Crystal & Space group & Case & Method & Volume per atom [Å³/atom] & observed \\
\hline
HfIrGe & P$\bar{6}$2m & - & r²SCAN & 16 & - \\
Ti$_3$Sn & Cmcm & no spin & r²SCAN & 18 & - \\
Cr3N2 & I4/mmm & - & GGA-PBE & 9 & - \\
NdNiO2 & P4/mmm & - & r²SCAN+U & 13 & volume 12.61 Å³/atom (diffraction) \\
Sr$_3$(BO$_3$)P & P6$_3$/mmc & - & r²SCAN & 19 & volume 19.02 Å³/atom (diffraction) \\
actinium bromide & P6$_3$/m & - & r²SCAN & 34 & volume 33.06 Å³/atom (diffraction) \\
potassium uranate & I4/mmm & - & GGA-PBE & 18 & volume 17.62 Å³/atom (diffraction) \\
BaFe$_3$GaS$_7$ & P1 & - & r²SCAN & 23 & - \\
Y(OH)Se & P6$_3$mc & - & r²SCAN+rVV10 & 16 & - \\
NbMn$_6$P$_4$ & P$\bar{6}$m2 & - & DFT-LDA & 11 & - \\
Mo$_3$Ir & Pm$\bar{3}$n & - & GGA-PBE & 16 & - \\
Li6Sb4S9 & C2/m & - & r²SCAN & 22 & - \\
VO2(M1) & P21/c & no spin & r²SCAN & 10 & VO2 (P21/c): volume 9.84 Å³/atom (diffraction) \\
Cs$_2$Cr$_3$TiO$_{12}$ & R32 & - & r²SCAN & 16 & - \\
NH4FeCl3 & Cm & - & r²SCAN & 14 & - \\
LiAlVO$_3$ & C2/m & - & r²SCAN & 9 & - \\